First-principles data

| Formula | Space group | Case | Theory | Remark | Result | experiment |
|---|---|---|---|---|---|---|
| MoSi2 | I4/mmm | cleavage along a (001) plane doped with As at Si sites, C11b structure with 2.44 As atoms per nm² (equivalently 1 per 4 2D primitive cells), neutral cell, separation between planes 1.33 Å apart, both faces terminated by Si, relaxed fracture surface with As on it | r²SCAN | - | work function Φ (of the face with As) 4.46 eV | - |
| Co(40-41) surface | P63/mmc | non-reconstructed, misoriented from (10-10), terraces capped by a narrowly spaced plane pair, energetically preferred edge termination at the PBEsol level, its lowest-coordination site being Co with 8 nearest neighbors | LDA on rescaled PBEsol geometries | not checked against measurements | work function Φ 5.15 eV | Co (phase not stated): work function = 5 eV (typical literature value) |
| CoSi2 | Fm-3m | cleavage along a (111) plane doped with Cr at Co sites, CaF2-type structure, Cr areal density 2.05 nm⁻² or 1 per 4 in-plane primitive cells, neutral supercell, cut between layers spaced 1.53 Å, Si outermost on both faces, Cr residing on the relaxed cleaved surface | r²SCAN | - | work function Φ (of the face with Cr) 4.92 eV | - |
| Pt(354) surface | Fm-3m | miscut from (111), without reconstruction | r2SCAN+rVV10 on rescaled PBEsol geometries | not checked against measurements | work function Φ 5.63 eV | Pt (Fm-3m): work function = 5.65 eV (photoelectric effect and contact potential difference) |
| TiN | Fm-3m | (7 11 9) face, vicinal of N-terminated (111), unreconstructed, edge termination lowest in energy in PBEsol at mid chemical potentials, least-coordinated N with 3-fold coordination, N-deficient by 1 atom per period relative to bulk and terraces | RPBE on rescaled PBEsol geometries | not checked against measurements | work function Φ 5.47 eV | - |
| Ni(354) surface | Fm-3m | miscut from (111), without reconstruction | RPBE on rescaled PBEsol geometries | not checked against measurements | work function Φ 4.58 eV | Ni (Fm-3m): work function = 4.96 eV (average value) |
| Al(111) surface under 3% biaxial tension | - | - | RPBE | - | work function Φ 3.85 eV | - |